Calculated properties

Ge incorporated on the Al sublattice (site 2 of 2) in tetragonal Ti-Cu-Al compound Ti$_4$CuAl$_3$ [P4/mmm] (1 in 12) was studied in DFT (r2SCAN), where its DOS near E$_F$ (about ±0.4 eV) equals 0.809 states/eV per atom. tetragonal Ti$_2$GeO$_6$ [P4$_2$/mnm] was studied in DFT (PBEsol), where its calculated band gap E$_g$ equals 1.29 eV. A neutral S interstitial in monoclinic indium sulfide In$_2$S$_5$ [Cc] (28-atom cell, In-rich) was studied in hybrid DFT (HSE06) (remark: doubtful: this method may have relaxed the cell to another structure than the given one), where its defect formation energy equals 2.01 eV. Within PET-OMat-S (machine-learned potential), S incorporated on the Te sublattice (site 2 of 3) in monoclinic Cd$_4$SeTe$_3$ [Pc] (1 in 12) is found to have a ΔE$_{sub}$ of -0.26 eV. A sheet of TaSe2H [R3m] (1 layer) was studied in HSE06+D3, where its calculated band gap E$_g$ equals 3.26 eV. A neutral vacancy on the Al sublattice (site 1 of 4) in tetragonal Cu-Al compound CuAl$_7$ [P4/mmm] (32-atom cell) was studied in DFT (r2SCAN), where its average outward breathing displacement of the defect's nearest neighbours equals -0.044 Å and its largest displacement of a host atom equals 0.195 Å. A neutral vacancy on the Zr sublattice in a sheet of ZrSHBr (48-atom cell) was studied in r2SCAN+rVV10 (remark: doubtful), where its electron affinity χ equals 4.96 eV. Within DFT (r2SCAN), trigonal PtSeTe [P$\bar{3}$m1] is found to have a DOS near E$_F$ (about ±0.4 eV) of 0.313 states/eV per atom. alpha-NiMoO4 [C2/m] was studied in hybrid DFT (HSE06), where its calculated largest E$_g$ near the Fermi energy equals 4.181 eV, its calculated E$_{LUMO}$ − E$_{HOMO}$ equals 4.181 eV and its maximum spin magnetic moment on a single atom equals 1.745 Bohr magnetons. When NiMoO4 (C2/m) is measured, the band gap is 2.35 eV (monoclinic alpha-NiMoO4, powder, UV-Vis absorption) and the ordered moment is 1.45 μB (for Ni, 1.5 K, neutron powder diffraction). rhombohedral calcium gallium tin oxide CaGa$_2$SnO$_6$ [R$\bar{3}$] was studied in hybrid DFT (HSE06) (remark: doubtful), where its directional harmonic mean hole mass ⟨1/m$_h$*⟩⁻¹ equals 1.591 mₑ. Within PET-MAD-S 1.6 (machine-learned potential), Sn incorporated on the In sublattice in cubic Sc-Ir-In compound ScIr$_2$In [Fm$\bar{3}$m] (1 in 8) is found to have a ΔE$_{sub}$ of -0.06 eV. monoclinic ordered GaTe0.25Se0.25S0.5 [Cm, no. 8] was studied in HLE16, where its directional harmonic mean hole mass ⟨1/m$_h$*⟩⁻¹ equals 0.643 mₑ and its median photon energy hν for optical transitions equals 5.285 eV. A sheet of Sn3Te2S4 was studied in DFT (PBEsol), where its max. Γ phonon freq. (computed cell) equals 317.6 cm^-1. monoclinic Ni-Ag-Sn compound Ni$_3$AgSn$_3$(010) surface [Cm] (10.2 Å film) was studied in WC (remark: doubtful: it includes the strain energy of another functional's geometry), where its surface energy per unit area equals 1.33 J/m². Within SevenNet-0 (machine-learned potential), hexagonal Zr-Pd-Sn compound ZrPdSn [P6$_3$/mmc] is found to have a C44 of 29.98 GPa, a ν$_H$ of 0.367, a polycrystalline longitudinal sound velocity of 4.410 km s⁻¹, an isotropic aggregate V$_S$ of 2.021 km s⁻¹ and a Θ$_D$ (elastic) of 252.7 K. The (010) surface of Pb5Sn2S7 [P-1] (13.0 Å film) was studied in rev-vdW-DF2, where its VBM depth below vacuum equals 4.54 eV.